GGA-PBE predicts that tetragonal Hf3NbO8 (space group I-42m) (under uniaxial strain of -0.5% in the [001] direction) has a unit cell dimension a of 5.086 Å, a lattice constant c of 10.38 Å, a ρ of 9.359 g cm⁻³, a nearest-neighbor distance averaged over all atoms of 2.043 Å, a distance from niobium to the closest atom in its first coordination shell of 1.992 Å and a distance from niobium to the furthest atom in its first coordination sphere of 1.992 Å.
GGA-PBEsol gives orthorhombic Sr2ZrRuO6 (space group Amm2) (at 2 gigapascals) a unit cell dimension a of 8.026 Å, a b of 5.677 Å, a lattice constant c of 5.676 Å, a ρ of 5.952 g cm⁻³, a nearest-neighbor distance averaged over all atoms of 2.144 Å and a mean bond length between the Ru site and its 4 nearest neighbours of 1.979 Å.
GGA-PBEsol predicts that monoclinic Ni2In3 (space group C2/m) (at 0.5 gigapascals) has a unit cell dimension a of 5.586 Å, a b of 3.027 Å, a lattice constant c of 10.47 Å, a ρ of 8.764 g cm⁻³, a nearest-neighbor distance averaged over all atoms of 2.624 Å and a mean bond length between the Ni site and its 12 nearest neighbours of 2.878 Å.
Measurements on TiAl (L1_0, P4/mmm) at ambient pressure find a density of 3.89 g/cm³. Measurements on TiAl (tetragonal P4/mmm) find a = 2.831, c = 4.067 Å (phase in multiphase Ta-doped Ti-Al alloy, XRD Rietveld refinement). GGA-PBEsol predicts that L10 titanium monoaluminide (at 3 gigapascals) has a unit cell dimension a of 2.775 Å, a lattice constant c of 3.999 Å, a ρ of 4.036 g cm⁻³, a nearest-neighbor distance averaged over all atoms of 2.775 Å, a distance from titanium to the closest atom in its first coordination shell of 2.775 Å and a distance from titanium to the furthest atom in its first coordination sphere of 2.801 Å.
GGA-PBEsol predicts that orthorhombic ordered Cu3Sn0.5Si0.5 (space group Pmm2) has a unit cell dimension a of 4.137 Å, a b of 5.472 Å, a lattice constant c of 4.506 Å, a ρ of 8.597 g cm⁻³ and a nearest-neighbor distance averaged over all atoms of 2.531 Å.
GGA-PBEsol gives Cs2ClBr (space group P4/mmm) (-3% biaxial strain in the (001) plane) a unit cell dimension a of 5.701 Å, a lattice constant c of 4.231 Å, a ρ of 4.603 g cm⁻³, a nearest-neighbor distance averaged over all atoms of 3.550 Å, a distance from chlorine to the closest atom in its first coordination shell of 3.550 Å and a distance from chlorine to the furthest atom in its first coordination sphere of 3.550 Å.
r²SCAN gives monoclinic Pt3IrSi4 (space group Cm) (under uniaxial strain of -1% in the [001] direction) a unit cell dimension a of 11.05 Å, a b of 7.215 Å, a lattice constant c of 5.929 Å, a ρ of 12.50 g cm⁻³, a nearest-neighbor distance averaged over all atoms of 2.406 Å and a distance from platinum to the closest atom in its first coordination shell of 2.408 Å.
GGA-PBEsol predicts that rhombohedral TaTiSi2 (space group R-3m) has a unit cell dimension a of 3.571 Å, a lattice constant c of 17.72 Å, a ρ of 7.253 g cm⁻³, a nearest-neighbor distance averaged over all atoms of 2.526 Å, a distance from titanium to the closest atom in its first coordination shell of 2.515 Å and a distance from titanium to the furthest atom in its first coordination sphere of 2.515 Å.
r²SCAN predicts that monoclinic lanthanum lutetium oxide (space group C2/m) (under uniaxial strain of +1% in the [100] direction) has a unit cell dimension a of 13.56 Å, a b of 3.799 Å, a lattice constant c of 6.484 Å, a ρ of 8.134 g cm⁻³, a nearest-neighbor distance averaged over all atoms of 2.267 Å and a distance from lanthanum to the closest atom in its first coordination shell of 2.349 Å.
GGA-PBEsol gives tetragonal PtNiGa2 (space group P4/mmm) (biaxially strained by -1.2% in the (001) plane) a unit cell dimension a of 2.980 Å, a lattice constant c of 5.983 Å, a ρ of 12.29 g cm⁻³, a nearest-neighbor distance averaged over all atoms of 2.548 Å, a distance from nickel to the closest atom in its first coordination shell of 2.509 Å and a distance from nickel to the furthest atom in its first coordination sphere of 2.509 Å.
PBE+D3(BJ) predicts that tetragonal In2SbBi (space group P4mm) (biaxially strained by +1.5% in the (001) plane) has a unit cell dimension a of 4.965 Å, a lattice constant c of 13.96 Å, a ρ of 8.114 g cm⁻³, a nearest-neighbor distance averaged over all atoms of 3.083 Å, a distance from antimony to the closest atom in its first coordination shell of 3.042 Å and a distance from antimony to the furthest atom in its first coordination sphere of 3.068 Å.
GGA-PBE gives tetragonal Pb4SnSe5 (space group I4/mmm) (biaxially strained by +1% in the (001) plane) a unit cell dimension a of 4.420 Å, a lattice constant c of 30.88 Å, a ρ of 7.388 g cm⁻³, a nearest-neighbor distance averaged over all atoms of 3.066 Å, a distance from lead to the closest atom in its first coordination shell of 3.067 Å and a distance from lead to the furthest atom in its first coordination sphere of 3.135 Å.
GGA-PBEsol gives tetragonal ordered PbZr0.5Ti0.5O3 (space group P4mm) (under uniaxial strain of -1% in the [110] direction) a unit cell dimension a of 3.975 Å, a lattice constant c of 8.483 Å, a ρ of 8.048 g cm⁻³, a nearest-neighbor distance averaged over all atoms of 2.062 Å, a distance from titanium to the closest atom in its first coordination shell of 1.774 Å and a distance from titanium to the furthest atom in its first coordination sphere of 1.774 Å.
GGA-PBEsol predicts that a freestanding sheet of ordered Hf0.4Zr0.2Ti0.4S2 (uniaxial strain εyy = +1%, y in-plane and ⊥ shortest lattice vector) has a unit cell dimension a of 6.080 Å, a b of 17.75 Å, a nearest-neighbor distance averaged over all atoms of 2.453 Å, a separation of the outermost nuclei along the surface normal of 2.878 Å, a distance from sulfur to the closest atom in its first coordination shell of 2.431 Å and a distance from sulfur to the furthest atom in its first coordination sphere of 2.546 Å.
In experiments on NbO2 (I41/a) at ambient pressure, the density is 5.9 g/cm³ (X-ray). GGA-PBE predicts that NbO2 (space group I41/amd) (at 3 GPa) has a unit cell dimension a of 4.019 Å, a lattice constant c of 8.775 Å, a ρ of 5.854 g cm⁻³ and a nearest-neighbor distance averaged over all atoms of 2.010 Å.
GGA-PBEsol gives Ti2Ta2Si3Ge (space group Pmm2) a unit cell dimension a of 3.466 Å, a b of 7.641 Å, a lattice constant c of 4.620 Å, a ρ of 8.340 g cm⁻³, a nearest-neighbor distance averaged over all atoms of 2.575 Å and a distance from silicon to the closest atom in its first coordination shell of 2.548 Å.
r²SCAN predicts that monoclinic ordered W0.6Mo0.4N (space group Cm) (biaxially strained by +1% in the (100) plane) has a unit cell dimension a of 7.498 Å, a b of 2.888 Å, a lattice constant c of 10.06 Å, a ρ of 13.15 g cm⁻³, a nearest-neighbor distance averaged over all atoms of 2.144 Å and a distance from nitrogen to the closest atom in its first coordination shell of 2.134 Å.
GGA-PBEsol predicts that orthorhombic ordered NbAs0.5P0.5 (space group Imm2) (biaxially strained by +1% in the (100) plane) has a unit cell dimension a of 3.327 Å, a b of 3.437 Å, a lattice constant c of 11.56 Å, a ρ of 7.330 g cm⁻³, a nearest-neighbor distance averaged over all atoms of 2.548 Å and a distance from arsenic to the closest atom in its first coordination shell of 2.595 Å.
In experiments on ZrO2 (Pca21), a = 5.26, b = 5.068, c = 5.077 Å (diffraction, on the paper's own axes). In experiments on ZrO2 (baddeleyite, P21/c), the density is 5.85 g/cm³. GGA-PBE gives ferroelectric orthorhombic zirconium(IV) oxide a unit cell dimension a of 5.324 Å, a b of 5.101 Å, a lattice constant c of 5.130 Å, a ρ of 5.874 g cm⁻³, a nearest-neighbor distance averaged over all atoms of 2.077 Å and a distance from zirconium to the closest atom in its first coordination shell of 2.047 Å.
GGA-PBE predicts that tetragonal Lu12V3In2 (space group I4/mmm) has a unit cell dimension a of 9.675 Å and a lattice constant c of 9.408 Å.
PBE+D3(BJ) gives Sn2SSe3 (space group P3m1) (at 4.5 GPa) a unit cell dimension a of 3.736 Å, a lattice constant c of 11.10 Å, a ρ of 6.269 g cm⁻³, a nearest-neighbor distance averaged over all atoms of 2.653 Å, a distance from tin to the closest atom in its first coordination shell of 2.594 Å and a distance from tin to the furthest atom in its first coordination sphere of 2.688 Å.
Experimentally, unstrained AgCu (amorphous) has a density of 9.75 g/cm³ (metallic glass). r²SCAN predicts that AgCu (space group P3m1) (-2.25% biaxial strain in the (11-20) plane) has a unit cell dimension a of 2.743 Å, a lattice constant c of 8.605 Å, a ρ of 9.906 g cm⁻³, a nearest-neighbor distance averaged over all atoms of 2.567 Å, a distance from copper to the closest atom in its first coordination shell of 2.457 Å and a distance from copper to the furthest atom in its first coordination sphere of 2.849 Å.
As measured, unstrained Cd (distorted hcp, P63/mmc) has a density of 8.64 g/cm³. As measured, unstrained Cd (hcp, P63/mmc) has a = 2.979, c = 5.617 Å (298 K). GGA-PBE gives hcp Cd (space group P63/mmc) (+1% biaxial strain in the (0001) plane) a unit cell dimension a of 3.066 Å, a ρ of 8.155 g cm⁻³, a nearest-neighbor distance averaged over all atoms of 3.066 Å and a distance from cadmium to the closest atom in its first coordination shell of 3.066 Å.
GGA-PBE gives AuNi9In2 (space group Cmmm) (at 6 GPa) a unit cell dimension a of 5.217 Å, a b of 15.65 Å, a lattice constant c of 3.681 Å, a ρ of 10.55 g cm⁻³, a nearest-neighbor distance averaged over all atoms of 2.593 Å and a mean bond length between the Ni site and its 12 nearest neighbours of 2.607 Å.
GGA-PBEsol predicts that orthorhombic ordered Hf0.5Ti0.5Si (space group Pmc21) has a unit cell dimension a of 3.697 Å, a b of 5.106 Å, a lattice constant c of 6.684 Å, a ρ of 7.438 g cm⁻³, a nearest-neighbor distance averaged over all atoms of 2.521 Å and a distance from titanium to the closest atom in its first coordination shell of 2.632 Å.
GGA-PBEsol predicts that CdMnSe2 (space group Cm) has a unit cell dimension a of 7.173 Å, a b of 4.213 Å, a lattice constant c of 6.841 Å, a ρ of 5.226 g cm⁻³, a nearest-neighbor distance averaged over all atoms of 2.519 Å and a β angle of the conventional unit cell of 90.62 degrees.
In the lab, NaO4I (I41/a) at ambient pressure shows a density of 4.17 g/cm³. In the lab, NaO4I (scheelite type, I41/a) at ambient pressure shows a = 5.32, c = 11.93 Å. GGA-PBE gives scheelite-type NaO4I (space group I41/a) (at 12 gigapascals) a unit cell dimension a of 5.072 Å, a lattice constant c of 11.07 Å, a ρ of 4.989 g cm⁻³, a nearest-neighbor distance averaged over all atoms of 1.879 Å, a distance from iodine to the closest atom in its first coordination shell of 1.791 Å and a distance from iodine to the furthest atom in its first coordination sphere of 1.791 Å.
PBE+U predicts that monoclinic Eu2Nd3Ni2 (space group C2/c) has a unit cell dimension a of 17.30 Å, a b of 6.613 Å, a lattice constant c of 7.306 Å and a β angle of the conventional unit cell of 96.70 degrees.
GGA-PBE gives tetragonal ordered Ba0.5Sr0.5HfO3 (space group P4/mmm) a unit cell dimension a of 4.166 Å, a lattice constant c of 8.331 Å, a ρ of 7.787 g cm⁻³, a nearest-neighbor distance averaged over all atoms of 2.247 Å, a distance from barium to the closest atom in its first coordination shell of 2.946 Å and a distance from barium to the furthest atom in its first coordination sphere of 2.981 Å.
GGA-PBE gives monoclinic Au3In2Sn (space group C2/m) a unit cell dimension a of 8.847 Å, a b of 5.248 Å, a lattice constant c of 5.945 Å, a ρ of 11.30 g cm⁻³, a nearest-neighbor distance averaged over all atoms of 2.875 Å and a β angle of the conventional unit cell of 90.14 degrees.
GGA-PBEsol predicts that Li5BiO (space group F-43m) has a unit cell dimension a of 7.819 Å, a ρ of 3.607 g cm⁻³ and a nearest-neighbor distance averaged over all atoms of 2.130 Å.
When SrTiO3 (Pm-3m) at ambient pressure is measured, the density is 5.13 g/cm³ (specific gravity). When SrTiO3 (perovskite, Pm-3m) at ambient pressure is measured, a = 3.92 Å (cubic perovskite cell). r²SCAN predicts that cubic SrTiO3 (space group Pm-3m) (at 4.5 GPa) has a unit cell dimension a of 3.878 Å, a ρ of 5.226 g cm⁻³ and a nearest-neighbor distance averaged over all atoms of 2.099 Å.